Calculations on orthorhombic Ru3Sr5H16 (space group Imm2, #44) with DFT-r2SCAN yield a volume per atom of 12.2 Å3/atom.

Calculations on monoclinic Sn2K2O3 (space group C2/m, #12) with r2SCAN+rVV10 yield a ρ of 4.23 g/cc, a signed distance to the hull of all other phases (positive above) of -47 meV atom⁻¹ and a cohesive energy of 4.11 eV atom⁻¹. In experiments on Sn2K2O3 (rhombohedral, R-3m), the density is 3.98 g/cm³.

Calculations on interstitial H in Na3Cd2SbO6 (space group C2/m) with a hydrogen-like model (on r2SCAN's band mass) (remark: a hydrogen-like estimate) yield a depth of the hydrogen interstitial donor level below the conduction band edge, from DD-RSH-CAM of 0.04 eV and a min(E_T − E_V, E_C − E_T) for the deepest defect level in DD-RSH-CAM of 0.04 eV.

With DFT-r2SCAN, we obtain for tetragonal AlCo2Ta2Ge (space group P-4m2, #115) an elastic shear modulus of 71 GPa and an elastic modulus (E) of 190 GPa.

With DFT-r2SCAN, we obtain for monoclinic ZrBe4N4 (space group C2/c, #15) a bulk modulus K of 194 GPa.

Calculations on monoclinic Co4Mo3NbSi4 (space group C2, #5) (spin-paired calculation) with DFT-r2SCAN yield a volume per atom of 12.2 Å3/atom.

Calculations on HgCd3Te4 (space group P-43m) with r2SCAN+rVV10 yield a bulk modulus K of 43 GPa.

With r2SCAN+rVV10, we obtain for rhombohedral Al3C (space group R-3m, #166) a volume per atom of 13.3 Å3/atom.

Calculations on cubic In8Cu4Rh3Li (space group Pm-3m, #221) with DFT-r2SCAN yield a volume per atom of 16.6 Å3/atom.

With the study of doping limits (r2SCAN+rVV10, against HSE06's band edges), we obtain for tetragonal GaInNa2Te4 (space group I-42m, #121) a p-type Fermi-level pinning energy above the valence-band maximum of -0.16 eV and an n-type Fermi-level pinning position below the conduction band edge of 0.02 eV.

Calculations on LaGdCl6 (space group R3) with DFT-HSE06 yield a calculated E_g^dir of 6.30 eV.

Calculations on Zr2VAl3 (space group P4/mmm) with DFT-r2SCAN yield a ΔE_f of -0.38 eV atom⁻¹.

Calculations on orthorhombic Cd2I3Br (space group Cmc2_1, #36) with DFT-HSE06 yield a net magnetic moment μ of 0.00 μB per atom.

With DFT-r2SCAN, we obtain for tetragonal Cu2BaSiS4 (space group I-42m, #121) a ΔE_f of -1.04 eV atom⁻¹.

With DFT-r2SCAN, we obtain for orthorhombic YCa2LiSeS3 (space group Pnma, #62) a ρ of 3.17 g/cc, a signed distance to the hull of all other phases (positive above) of 21 meV atom⁻¹ and a cohesive energy of 4.89 eV atom⁻¹.

With DFT-r2SCAN, we obtain for orthorhombic TaLiSiO5 (space group Pnma, #62) a volume per atom of 11.5 Å3/atom. When TaLiSiO5 (P21/c) is measured, the volume is 11.91 Å³/atom (diffraction).